{"compound": "Sr2CAs2ClBr", "space_group": "Cm", "system": "ε_[010] = -1.5%, uniaxial", "method": "DFT-r2SCAN", "mean atomic volume [A^3/atom]": 29.6}
{"compound": "AgIn5S4Se4", "space_group": "P-42m", "method": "DFT-r2SCAN", "directional harmonic mean hole mass ⟨1/mh*⟩⁻¹ [mₑ]": 0.976}
{"compound": "ordered Mg0.5Cd0.25Zn0.25O", "space_group": "R-3m", "method": "DFT-PBEsol", "elastic stiffness c33 [GPa]": 296.3, "elastic stiffness c44 [GPa]": 63.29, "ν_VRH": 0.298, "aggregate compressional wave velocity VP [km/s]": 6.673, "aggregate shear-wave velocity VS [km/s]": 3.579, "θD from elastic constants [K]": 546.1}
{"compound": "SiC", "space_group": "Cmmm", "system": "at 3 GPa", "method": "DFT (LDA)", "mean atomic volume [A^3/atom]": 13.8, "observed": "SiC (24-layer polytype, R3m) at ambient pressure: volume = 10.37 Å³/atom (diffraction)"}
{"compound": "YSeCl", "space_group": "F-43m", "method": "DD-r2SCANH", "calculated VBM–CBM gap [eV]": 3.88}
{"compound": "HfCoNiSi2", "space_group": "I-4m2", "method": "DFT-PBEsol", "calculated VBM–CBM gap [eV]": 0.00}
{"compound": "BaMnAs", "space_group": "P4/nmm", "method": "BEEF-vdW", "magnetic moment [μ_B/atom]": 0.64}
{"compound": "Sc4SiSeS2", "space_group": "P2/m", "method": "optB88-vdW", "electronic density of states near the Fermi level (within about 0.2 eV) [states/eV per atom]": 0.414}